DFT results

formula & symmetry & system & theory & remark & result & observed \\
\hline
CoFe$_{2}$MnNi & #99 & - & PET-OMat-S (machine-learned potential) & - & Voigt–Reuss–Hill shear modulus 60.28 GPa; E$_{Hill}$ 156.3 GPa; elastic tensor component C$_{11}$ 238.9 GPa; elastic tensor component C$_{12}$ 15.82 GPa; elastic tensor component C$_{13}$ 116.3 GPa; elastic tensor component C$_{33}$ 196.2 GPa & - \\
Br$_{6}$OsRb & #166 & at a pressure of 1 GPa & GAM & - & largest local spin magnetic moment μ$_{spin}$ 1.941 Bohr magnetons & - \\
C$_{15}$H$_{15}$N$_{3}$O$_{2}$ & #2 & at a pressure of 4 GPa & rVV10 & - & calculated minimum direct band gap 1.221 eV & - \\
Ag & Fm-3m & - & HSE06 & - & volume 17.7 Å³/atom & volume = 16.87 Å³/atom (diffraction) \\
CuIn$_{2}$LaPt & #129 & - & PET-OMat-S (machine-learned potential) & - & heat of formation -0.55 eV atom⁻¹ & - \\
B$_{4}$CoCr$_{4}$Ni & #47 & biaxially strained by +2% in the (100) plane & OFR2 & - & DOS within ~0.2 eV of E$_{F}$ 0.697 states/eV per atom & - \\
SSeTeZn$_{3}$ & #44 & - & Stillinger-Weber (force field) & without LO-TO splitting & highest phonon wavenumber at q = 0 (without LO–TO splitting) 426 cm⁻¹ & - \\
Hg$_{2}$PbSTe$_{2}$ & #44 & - & mBEEF & doubtful: it includes the strain energy of another functional's geometry & heat of formation -0.23 eV atom⁻¹ & - \\
NbO$_{11}$PbTaV$_{2}$ & #160 & biaxially strained by +2% in the (0001) plane & r2SCAN & - & m$_{e}$* 0.97 m_e & - \\
Br$_{3}$Pu & - & isolated sheet & PBEsol & without LO-TO splitting & highest phonon wavenumber at q = 0 (without LO–TO splitting) 169 cm⁻¹ & - \\
InO$_{7}$Pb$_{2}$Y & #74 & - & HSE06 & - & calculated bandgap 1.56 eV & - \\
BeZnTe2 & Pm & Pm order with 58% unlike pairs & PBEsol & - & heat of formation -0.36 eV atom⁻¹ & - \\
OV & #119 & - & PBEsol & - & largest local spin magnetic moment μ$_{spin}$ 1.376 Bohr magnetons & - \\
CF$_{3}$I$_{3}$Si & #12 & - & LDA & - & calculated bandgap 2.40 eV & - \\
Co$_{2}$MoNi & #119 & - & r²SCAN-L & - & DOS within ~0.2 eV of E$_{F}$ 0.945 states/eV per atom; Fermi velocity averaged over the Fermi surface 2.317 10⁵ m/s; spin polarization near E$_{F}$ -16.15 %; largest local spin magnetic moment μ$_{spin}$ 1.185 Bohr magnetons & - \\
ordered K$_{0.5}$Na$_{0.5}$Sr$_{0.5}$Ca$_{0.5}$Cl$_{3}$ & #146 & - & PBEsol & - & m$_{e}$* 0.43 m_e & - \\